Computed values

Cd3Hg2Se5 in I-4m2, -1% uniaxial strain along [100] | HSE12 | computed lowest direct bandgap: 0.963 eV | E_strain: 0.439 meV per atom | σ_uniaxial (tensile > 0): -0.483 GPa
SiHF3 in Cmc21, at 4.5 GPa | DD-r2SCANH | computed lowest direct bandgap: 13.66 eV
BaZrF6 in Cmme, +1.5% biaxial strain in the (001) plane | evGW@r2SCAN | computed lowest direct bandgap: 12.06 eV
Se3Sn4Te in R-3m, No. 166 | GAM (remark: doubtful: the gap is so narrow that the bands may be crossed or inverted) | computed lowest direct bandgap: 0.091 eV
C3Si2Ti in P3m1, No. 156 | B3PW91 | computed lowest direct bandgap: 2.420 eV
AsGe4Sb3Sr2 in Cm, No. 8, using the Sr2Sn4Sb3As cell parameters | N12-SX | computed lowest direct bandgap: 0.363 eV
CaS in P63/mmc, +1% uniaxial strain along [11-20] | DD-PBE0 | computed lowest direct bandgap: 4.302 eV; vs measured: unstrained CaS (Fm-3m): smallest direct gap = 5.34 eV
In2O5Sr2 in I-42m, No. 121, using the Ba2In2O5 cell parameters | DFT (LDA) | computed lowest direct bandgap: 1.429 eV
AlAsBN in R3m, No. 160, (11-20) plane strained biaxially by -3%, remaining dimensions unchanged | revM11 | computed lowest direct bandgap: 6.601 eV
BaO in P63/mmc, at 4 GPa | M08-HX | computed lowest direct bandgap: 5.006 eV; vs measured: BaO (NaCl type, Fm-3m) at ambient pressure: smallest direct gap = 3.98 eV (single crystal, 2 K, direct gap at X point)
two-layer pseudowollastonite (CaO3Si), biaxially strained by -1% in the (001) plane | hybrid DFT (HSE06) | computed lowest direct bandgap: 6.523 eV
Ge2HfO8Pb in Pmmm, No. 47 | GW (G0W0 from PBEsol) | computed lowest direct bandgap: 1.610 eV
PtRb2Se2 in Immm, No. 71 | optB86b-vdW | computed lowest direct bandgap: 1.531 eV
BaCu2O2 in I4_1/amd, No. 141 | hybrid DFT (HSE06) | computed lowest direct bandgap: 2.580 eV
CsF6FrPb2 in Fm-3m, No. 225, biaxially strained by -0.8% in the (111) plane | hybrid DFT (HSE06) | computed lowest direct bandgap: 3.879 eV | E_strain: 0.475 meV per atom | avg. in-plane stress (+ = tension): -0.409 GPa
CsAuC2 in P4/mmm | hybrid DFT (HSE06) | computed lowest direct bandgap: 2.889 eV
B2GaP3 in P3m1, No. 156, biaxially strained by -0.8% in the (0001) plane | hybrid DFT (HSE06) | computed lowest direct bandgap: 2.123 eV | E_strain: 1.865 meV per atom | avg. in-plane stress (+ = tension): -2.564 GPa
O1-NiO2 | SCAN+rVV10 | computed lowest direct bandgap: 1.575 eV
Cd4MgTe5 in I-4m2, No. 119, biaxially strained by -3% in the (001) plane | DFT-PBEsol | computed lowest direct bandgap: 0.903 eV
CaZn5P4 in P-3m1 | hybrid DFT (HSE06) (remark: doubtful) | computed lowest direct bandgap: 1.420 eV
CsRbLi2HfSe4 in P2 | hybrid DFT (HSE06) | computed lowest direct bandgap: 3.700 eV
AgAlCd2Te4 in I-42m, No. 121, P = 6 GPa | r2SCAN+D3(BJ)-ATM | computed lowest direct bandgap: 1.796 eV
BaILuO6 in P312, No. 149, biaxially strained by +1% in the (0001) plane | DFT-PBEsol | computed lowest direct bandgap: 2.190 eV
AlBP2 in P3m1, +2% uniaxial strain along [11-20] | hybrid DFT (HSE06) | computed lowest direct bandgap: 1.912 eV